r2SCAN with HSE06 band edges run on AgZnPO4 (P2_1/c), Mn-on-Zn substitution (Mn_Zn), in the growth that favours it most (remark: further charges may be stable) finished: defect formation enthalpy with the Fermi energy at midgap = 0.60 eV
r2SCAN+rVV10 with HSE06 band edges run on Fm-3m Tl2PtCl6(100) on Fm-3m PbSe(100) (remark: this method missed its lab check) finished: conduction band lineup (film measured from the substrate) = 0.12 eV
r2SCAN+U run on Mg2MnIrO6 (R3) finished: EFG Vzz (Mn) = 0.22 ×10²¹ V/m², Mn quadrupolar coupling magnitude = 1.72 MHz, highest zero-field quadrupole resonance frequency of the Mn nuclei = 0.517 MHz, EFG Vzz (Ir) = 10.6 ×10²¹ V/m², asymmetry parameter of the electric field gradient at Ir = 0.00
r²SCAN run on interface between SrSi and c-BN(110) finished: areal energy density of the interface = 3.04 J/m2
r2SCAN+rVV10 run on CuAuTe4 (P2/c) finished: Au quadrupolar coupling magnitude = 279 MHz, highest zero-field quadrupole resonance frequency of the Au nuclei = 141 MHz
r2SCAN with HSE06 band edges run on 2H delafossite AgAlO2, Si-on-Al substitution (Si_Al), in equilibrium with the phases into which the crystal would decompose (remark: further charges may be stable) finished: defect formation energy ΔHD,q (q = +1, EF = EV) = -0.28 eV
r²SCAN run on TaNb2Au (P4mm) finished: Au quadrupolar coupling magnitude = 250 MHz, highest zero-field quadrupole resonance frequency of the Au nuclei = 125 MHz
r²SCAN run on LuNbO4 (C2/m), at 600 K finished: median group velocity vg of the heat carriers in the direction of maximum thermal conductivity = 2.5 km/s, median τph (heat carriers, highest-κ direction) = 0.70 ps
r2SCAN shifted to the HSE06 gap run on Ba6Ge2N (P2_1/c) finished: refractive index n (λ → ∞) = 3.71, high-frequency dielectric constant ε∞ = 13.8, RI at 589 nm = 3.13, optical anisotropy Δn in the long-wavelength limit = 0.239, birefringence value (Δn) at λ = 589 nm = 0.365, photon energy at which the direct absorption coefficient reaches 1 μm⁻¹ = 0.95 eV
r2SCAN+SOC run on tetragonal MnFeAs (P4/nmm) finished: magnetic anisotropy energy density = -1.05 MJ/m³, magnetocrystalline anisotropy (MCA) = -0.14 meV per magnetic atom
r2SCAN+SOC run on FeNi9Sb2 (P4/mmm) finished: magnetic anisotropy energy density = -0.38 MJ/m³, magnetocrystalline anisotropy (MCA) = -0.057 meV per magnetic atom
r²SCAN run on LaSc2Zr (R3m) finished: electron population outside the atomic regions per formula unit = 0.07
r2SCAN+rVV10 with HSE06 band edges run on orthorhombic SnS(100)/tetragonal Ga2AsP(100) [zincblende (110)] interface (remark: this method missed its lab check) finished: valence band lineup (film measured from the substrate) = -0.06 eV
r2SCAN+rVV10 run on PtAlTe4 (C2/m) finished: EFG Vzz (Pt) = 5.05 ×10²¹ V/m², asymmetry parameter of the electric field gradient at Pt = 0.16
GW (G0W0 from r2SCAN) run on CuNbO3 (P21/c) finished: computed Eg^dir = 1.61 eV, computed electronic band gap Eg with SOC included = 1.46 eV, computed lowest direct energy gap with spin–orbit effects = 1.57 eV; vs experiment: CuNbO3 (C2/m): smallest direct gap 2.09 eV (powder, diffuse reflectance); CuNbO3 (C2/m): band gap 2.0 eV
r2SCAN+SOC run on KFeIrO6 (C2) finished: magnetic anisotropy energy density = 1.20 MJ/m³, magnetocrystalline anisotropy (MCA) = 0.50 meV per magnetic atom
r²SCAN run on Au2HfIn (P4/mmm), 197Au Mössbauer spectrum finished: quadrupole splitting ΔEQ of Au = -0.25 mm/s, EFG Vzz (Au) = -2.33 ×10²¹ V/m², asymmetry parameter of the electric field gradient at Au = 0.00
DD-RSH-CAM run on Ba2MgBiSb (Cmc2_1), vacant Sb site (Va_Sb) (remark: further charges may be stable) finished: charge-state transition level (+3/+2) referenced to the VBM = 0.08 eV, charge-state transition level (+3/+2) under the CBM = 1.17 eV, charge-state transition level (+2/+1) referenced to the VBM = 0.62 eV, charge-state transition level (+2/+1) under the CBM = 0.63 eV, charge-state transition level (+1/0) referenced to the VBM = 1.23 eV, charge-state transition level (+1/0) under the CBM = 0.02 eV
r2SCAN+SOC run on Sr2ZnHfS5 (Cmc2_1), holes finished: S (300 K, doping 1e+21 cm⁻³) = 48 uV/K
LAK run on gamma-Sn3N4 finished: formation energy from the elements = 0.12 eV atom⁻¹
r²SCAN run on LaMnInSe3 (Cmcm) finished: antiferromagnetic transition temperature = 44 K, min. magnon speed = 1.4 km/s
r2SCAN+rVV10 with HSE06 band edges run on Au2(SeO3)2(SeO4) (Cmc2_1), Co-on-Au substitution (Co_Au) finished: charge-state transition level (0/-1) under the CBM = 0.24 eV
r²SCAN run on amorphous Ti0.9Lu0.1O1.95/single-layer MoSe2 interface (remark: a learned potential made the glass; this method failed its lab check) finished: density of the insulating layer = 3.837 g/cc, high-frequency dielectric constant of the insulator = 4.429
r²SCAN run on TmAu2 (I4/mmm) finished: EFG Vzz (Au) = -13.2 ×10²¹ V/m², asymmetry parameter of the electric field gradient at Au = 0.00, Au quadrupolar coupling magnitude = 175 MHz, highest zero-field quadrupole resonance frequency of the Au nuclei = 87.3 MHz